First-principles data

Formula	Symmetry	Method	Cell volume per atom [Å3/atom]	experiment
KNaSe2S	P21	r2SCAN+rVV10	25.8	-
orthorhombic PSI	Ama2, No. 40	HSE06+D3	29.6	-
cubic PbAuSe	P213, No. 198	DFT (r2SCAN)	25.0	-
orthorhombic ScSbO3	Pnma, No. 62	DFT (r2SCAN)	12.8	-
SrHgTl2	P4/mmm	DFT (PBEsol)	28.1	-
tetragonal TaVP	I4/mmm, No. 139	DFT (PBEsol)	13.7	-
rhombohedral Na2Ca(CO3)2	R-3, No. 148	DFT (r2SCAN)	11.9	Na2Ca(CO3)2 (Pbca): volume 12.20 Å³/atom (296 K, diffraction)
tetragonal NaCaAs	P4/nmm, No. 129	r2SCAN+rVV10	24.2	-
tetragonal Mn2NbGe	I4/mmm, No. 139	DFT (r2SCAN)	15.2	-
Nb	Im-3m	DFT (r2SCAN)	18.0	volume 18.56 Å³/atom (diffraction)
Al2SeS2	I41md	HSE06+D3	23.1	-
trigonal Ba2MgH6	P-3m1, No. 164	DFT (r2SCAN)	14.1	-
tetragonal lithium scandium oxide (LiScO2)	I41/amd, No. 141	hybrid DFT (HSE06)	10.1	-
monoclinic rubidium triborate (RbB3O5)	C2, No. 5	DFT (r2SCAN)	11.8	RbB3O5 (P212121): volume 12.75 Å³/atom (diffraction)
monoclinic Cu2SiS3	Cc, No. 9	hybrid DFT (HSE06)	17.8	-
monoclinic tantalum(IV) telluride	C2/m, No. 12	optB86b-vdW	26.3	volume 26.32 Å³/atom (diffraction)